First-principles data

Sc₂Ni₁₂P₇ [P6̄, #174] (compare: mixture) was studied in LDA, where its LDA equilibrium volume equals 11.26 Å³ per atom and its LDA-calculated formation enthalpy ΔHf at 0 K equals -0.885 eV/atom. Experiment gives it a volume of 12.20 Å³/atom (295 K, diffraction).
Within LDA, Y₄Ni₃Al [Pmm2, #25] (compare: elements) is found to have a LDA equilibrium volume of 19.75 Å³ per atom and a LDA-calculated formation enthalpy ΔHf at 0 K of -0.411 eV/atom.
IrGa₃ [P4₂/mnm, #136] (compare: mixture) was studied in LDA, where its LDA equilibrium volume equals 16.96 Å³ per atom and its LDA-calculated formation enthalpy ΔHf at 0 K equals -0.344 eV/atom. When it is measured, the formation enthalpy is -165 kJ/mol (298 K, direct synthesis calorimetry).
Within LDA, dicobalt germanide (Co₂Ge) [Pnma, #62] (compare: mixture) is found to have a LDA equilibrium volume of 10.74 Å³ per atom, a LDA-calculated formation enthalpy ΔHf at 0 K of -0.248 eV/atom and a highest LDA on-site magnetic moment of 0.29 μ_B.
MgPd₂Sn₂ [P3̄m1, #164] (compare: elements) was studied in LDA, where its LDA equilibrium volume equals 18.85 Å³ per atom and its LDA-calculated formation enthalpy ΔHf at 0 K equals -0.592 eV/atom.
Within LDA, Cu3Au-type Ni₃In (compare: mixture) is found to have a LDA equilibrium volume of 12.06 Å³ per atom, a LDA-calculated formation enthalpy ΔHf at 0 K of -0.080 eV/atom and a highest LDA on-site magnetic moment of 0.19 μ_B. Experiment gives Ni3In (P63/mmc) a formation enthalpy of -46.93 kJ/mol (298.15 K, experimental value quoted from Schmid).
Within LDA, NiAs-type IrSb (compare: mixture) is found to have a LDA equilibrium volume of 18.96 Å³ per atom and a LDA-calculated formation enthalpy ΔHf at 0 K of -0.174 eV/atom.
Within LDA, Zr2PbC [P63/mmc] (compare: elements) is found to have a LDA equilibrium volume of 17.77 Å³ per atom and a LDA-calculated formation enthalpy ΔHf at 0 K of -0.778 eV/atom.
Within LDA, YCoGa [Pnma, #62] (compare: mixture) is found to have a LDA equilibrium volume of 16.48 Å³ per atom, a LDA-calculated formation enthalpy ΔHf at 0 K of -0.568 eV/atom and a highest LDA on-site magnetic moment of 0.00 μ_B.
Within LDA, shandite-type Ni₃In₂Se₂ (compare: mixture) is found to have a LDA equilibrium volume of 16.04 Å³ per atom, a LDA-calculated formation enthalpy ΔHf at 0 K of -0.365 eV/atom and a highest LDA on-site magnetic moment of 0.00 μ_B.
La₃Ge₂Si₂ [C2/m, #12] (compare: mixture) was studied in LDA, where its LDA equilibrium volume equals 23.45 Å³ per atom and its LDA-calculated formation enthalpy ΔHf at 0 K equals -0.811 eV/atom.
LaMoO4 [C2/c] (compare: mixture) was studied in LDA, where its LDA equilibrium volume equals 12.96 Å³ per atom, its LDA-calculated formation enthalpy ΔHf at 0 K equals -2.945 eV/atom and its highest LDA on-site magnetic moment equals 0.26 μ_B.